Calculated properties

We ran SevenNet-0 (machine-learned potential) on Cd3In (space group Pm-3m) and found that its mean atomic volume is 24 Å^3/atom.
We ran PET-MAD-S 1.6 (machine-learned potential) on BaSr3Pb4 (space group Cm) (+1% biaxial strain in the (001) plane) and found that its mean atomic volume is 39 Å^3/atom.
When ZrTiCl8 (space group P2, No. 3) (biaxially strained by +0.5% in the (001) plane) is calculated with PBE+D3(BJ), the mean atomic volume is 26 Å^3/atom.
We ran DFT-r2SCAN on LaBe (space group Pm-3m) and found that its mean atomic volume is 24 Å^3/atom.
We ran PET-OMAD-S (machine-learned potential) on MoWO6 (space group P4mm, No. 99) and found that its mean atomic volume is 14 Å^3/atom.
We ran DFT-PBEsol on HfPbSiGeO8 (space group Imm2, No. 44) and found that its mean atomic volume is 11 Å^3/atom.
When KV4O9 (space group Pmn2_1, No. 31) is calculated with PBE+U, the mean atomic volume is 13 Å^3/atom.
As measured, ReO3 (Pm-3m) has a volume of 13.02 Å³/atom (diffraction). When cubic rhenium trioxide is calculated with DFT-r2SCAN, the mean atomic volume is 13 Å^3/atom.
We ran DFT-r2SCAN on B5P3As2 (space group R3m, No. 160) and found that its mean atomic volume is 12 Å^3/atom.
In experiments on unstrained BaCaGa4O8 (Imm2), the volume is 14.01 Å³/atom (293 K, diffraction). We ran PET-OMAD-S (machine-learned potential) on BaCaGa4O8 (space group Imm2, No. 44) (biaxially strained by -1% in the (001) plane) and found that its mean atomic volume is 14 Å^3/atom.
We ran DFT-PBE on GeSi3 (space group R3m, No. 160) and found that its mean atomic volume is 21 Å^3/atom.
When LuSc2CoSi3 (space group C2/m) is calculated with DFT-PBE, the mean atomic volume is 17 Å^3/atom.